Simulation summary

PET-OMAD-S (machine-learned potential) run on MgCd2S3 (P-3m1), -0.5% biaxial strain in the (0001) plane finished: volume = 18.9 Å³ per atom
revTPSS run on YSc2InN4 (Cmmm), -0.5% biaxial strain in the (001) plane finished: volume = 12.6 Å³ per atom
HISS run on ZrSc₂Fe₃Pt₆ (C2/m, monoclinic) finished: volume = 15.7 Å³ per atom
GGA-PBEsol run on scheelite CaWO₄ finished: volume = 12.8 Å³ per atom [lab value: volume 13.03 Å³/atom (diffraction)]